First-principles data

formula; symmetry; system; measured; theory; remark; result
rhombohedral CdGa4As4S; R3m, rhombohedral; fluorine dopant on a sulfur site, growth conditions most conducive to defect formation; -; r²SCAN with HSE06 band edges; -; "defect formation energy at the valence band maximum (q = +1) 0.24 eV; defect formation energy at the valence band maximum (q = 0) 1.27 eV; defect formation energy at the valence band maximum (q = -1) 2.08 eV"
rutile HfO2; -; thulium dopant on a hafnium site; -; r²SCAN with HSE06 band edges; further charges may be stable; "number of unpaired spins in the 0 charge state (4f electrons not counted) 1; number of unpaired spins in the -1 charge state (4f electrons not counted) 0.00"
triclinic lithium gold bromide LiAu2Br5; P1, triclinic; -; -; r²SCAN+rVV10; -; formation energy per atom -0.48 eV atom⁻¹
monoclinic AgAuTeSe3; P2_1/m, monoclinic; phosphorus dopant on a selenium site, Wyckoff 2e, x = 0.4, y = 0.25, z = 0.35; -; r²SCAN+rVV10 with HSE06 band edges; -; "charge-state transition level (0/-1) referenced to the VBM 0.02 eV; charge-state transition level (0/-1) under the CBM 0.21 eV"
monoclinic C11H16NO5P(0 0 1) slab; P2_1, monoclinic; outermost layer H, subsurface H and 2 C, from the bulk band edges; -; r²SCAN+rVV10; -; E_vac − E_CBM 1.64 eV
hexagonal BaAl2O4; P63; (10-10) surface, ending in O over 2 Al, from the bulk band edges; -; HSE06; -; E_vac − E_CBM 1.89 eV
hexagonal Ti5Si3C(10-11) slab; P6_3/mcm, hexagonal; outermost layer a half layer of Ti2C, subsurface TiSi; -; r²SCAN; -; "vertical relaxation of surface titanium (negative towards the centre of the slab) -0.19 Å; vertical relaxation of surface carbon (negative towards the centre of the slab) 0.08 Å"
NaMgF3; Pnma; (010) surface, ending in F over Mg and, on the other side, ending in NaF over F; -; r²SCAN; -; "mean E_surf 0.67 J/m^2; filled surface-state level above Ev 0.62 eV; average isotropic surface stress (positive = tensile) 0.6 N/m"
tetragonal barium strontium titanium oxide BaSrTi2O6(0 0 1) slab; P4/mmm, tetragonal; outermost layer BaO, subsurface TiO2, from the bulk band edges; -; r²SCAN; -; E_vac − E_VBM 2.98 eV
Ti3VC2; Imma; (011) surface, ending in C over 2 Ti; -; r²SCAN; -; μ_loc (topmost V atoms) 0.09 Bohr magnetons
orthorhombic BaCuScTe2Se; Cmcm, orthorhombic; dysprosium dopant on a copper site; -; r²SCAN+rVV10 with HSE06 band edges; "further charges may be stable; 4f levels left out"; "charge-state transition level (+2/+1) referenced to the VBM 0.94 eV; charge-state transition level (+2/+1) under the CBM 0.07 eV; charge-state transition level (+1/0) referenced to the VBM 1.00 eV; charge-state transition level (+1/0) under the CBM 0.02 eV"
tetragonal Cu3In3SiSe8(1 0 2) slab; P-4, tetragonal; outermost layer Se, subsurface Cu and CuSiSe, from the bulk band edges; -; r²SCAN+rVV10; -; E_vac − E_VBM 5.42 eV
orthorhombic molybdenum nitride Mo2N; Pbcn, orthorhombic; -; Mo2N (I41/amd): formation enthalpy -81.9 kJ/mol (at 298 K, by combustion calorimetry); r²SCAN; -; formation energy per atom -0.32 eV atom⁻¹
monoclinic calcium platinum tin oxide Ca2PtSnO6; P2_1/c, monoclinic; oxygen self-interstitial; -; r²SCAN with HSE06 band edges; further charges may be stable; "charge-state transition level (0/-1) referenced to the VBM 2.73 eV; charge-state transition level (0/-1) under the CBM 0.03 eV"
AlB2-type ZrB2; -; Cu as a dilute alloying solute; -; r²SCAN; "it replaces B; with a chemical potential of -1.59 eV for the replaced atom"; solution energy E_sol (elemental solute reference) 0.87 eV
cubic CaF2; -; complex of a lanthanum dopant on a calcium site and an oxygen dopant on a fluorine site; -; PBE0; -; "E_bind for (La_Ca–O_F) (q = +1) formed from La_Ca (q = +1) + O_F (q = 0) (energy cost of separating the pair) 0.04 eV; E_bind for (La_Ca–O_F) (q = 0) formed from La_Ca (q = +1) + O_F (q = -1) (energy cost of separating the pair) 1.23 eV"
Mo2Ir3B5; Imm2; (031) surface, ending in half a plane of B over Ir; -; r²SCAN; -; workfunction 5.33 eV
orthorhombic TaW2Mo intermetallic; Immm, orthorhombic; (1 0 1) face, outermost layer a half layer of Mo, subsurface W; -; r²SCAN; -; direction-averaged surface stress (tensile positive) 3.5 N/m
CuAu-type In0.5Ga0.5As; -; arsenic vacancy; -; HSE06; -; "charge-state transition level (+1/0) referenced to the VBM 0.70 eV; charge-state transition level (+1/0) under the CBM 0.00 eV"
NiCo4VS8; R3m; neutral Co vacancy, site 3a at 0 0 0.24, Co-rich; -; r²SCAN; -; ΔEf 1.77 eV
Ag2VO(P2O7); P21/c; (011) surface, ending in Ag (out of Ag2O) over half a plane of O, half a plane of O, AgO (out of Ag2O) and O, from the bulk band edges; -; r²SCAN+U; -; E_vac − E_CBM 4.07 eV
rhombohedral yttrium scandium oxide Y3ScO6; R-3, rhombohedral; oxygen vacancy, 18f position, fractional coordinates 0.03, 0.21, 0.4, synthesis conditions most favouring the defect; -; r²SCAN with HSE06 band edges; further charges may be stable; formation energy (EF = Eg/2) -0.65 eV
CdSiAsP; I-42d, tetragonal; randomly mixed alloy; -; r²SCAN; -; formation energy per atom -0.24 eV atom⁻¹
orthorhombic cobalt chromium oxide CoCrO4(1 1 2) slab; Cmcm, orthorhombic; outermost layer O, subsurface O, O and CrO; -; r²SCAN+U; -; μ_loc (topmost Co atoms) 2.50 Bohr magnetons
orthorhombic Nb4RhIr3 intermetallic; Pmmm, orthorhombic; (0 1 0) face, outermost layer Nb2RhIr, subsurface Nb2Ir2; -; r²SCAN; -; workfunction 4.42 eV
wurtzite ZnO; -; complex of a silicon dopant on a zinc site and a silicon dopant on a zinc site; -; r²SCAN; "Si_Zn–Si_Zn(+4) may not be converged; at or just beyond a band edge in HSE06"; charge-state transition level (+4/+2) referenced to the VBM 1.56 eV
wurtzite InP; P6_3mc, hexagonal; carbon dopant on a phosphorus site, growth conditions most conducive to defect formation; -; r²SCAN+rVV10 with HSE06 band edges; -; formation energy (EF = Eg/2) 2.34 eV
tetragonal magnesium beryllium sulfide MgBeS2(1 0 1) slab; I-42d, tetragonal; outermost layer a half layer of S, subsurface Mg; -; r²SCAN; -; surface energy per unit area 0.78 J/m^2
orthorhombic Si2(CN2)N2; Aea2, orthorhombic; nitrogen self-interstitial; -; HSE06; -; "zero-phonon line energy E_ZPL for capture of an electron by the defect with charge 0 3.52 eV; Franck–Condon shift for electron capture at charge 0 1.20 eV; mean energy of the phonons coupled to electron capture by a center of charge 0 135 meV; classical electron capture barrier ΔEb (initial charge 0) 1.12 eV; luminescence band maximum for radiative capture of an electron by the defect with charge 0 2.32 eV; FWHM at 300 K of the luminescence from electron capture by a centre of charge 0 0.95 eV"
hexagonal Zr5GaSn3 intermetallic; P6_3/mcm, hexagonal; (10-10) face, outermost layer Sn, subsurface Zr; -; r²SCAN; -; surface energy per unit area 1.45 J/m^2
orthorhombic Li4GeO4; Cmcm, orthorhombic; antimony dopant on a germanium site; -; r²SCAN with HSE06 band edges; -; luminescence band width at 300 K for capture of a hole by the defect with charge 0 0.81 eV
trigonal ordered CdTe0.2Se0.8; P3m1, trigonal; selenium vacancy, crystallographic site 1a located at 0, 0, 0.12; -; r²SCAN+rVV10 with HSE06 band edges; further charges may be stable; "zero-phonon line (ZPL) for hole capture at q = +1 0.68 eV; lattice relaxation energy for hole capture by the +1 charge state 0.30 eV; average phonon energy for hole capture in charge state +1 9 meV; lower-bound Huang-Rhys factor for capture of a hole by the defect with charge +1 35.1; classical NMP hole-capture barrier (initial charge state +1) 0.12 eV; luminescence peak if a centre of charge +1 captures a hole radiatively 0.38 eV"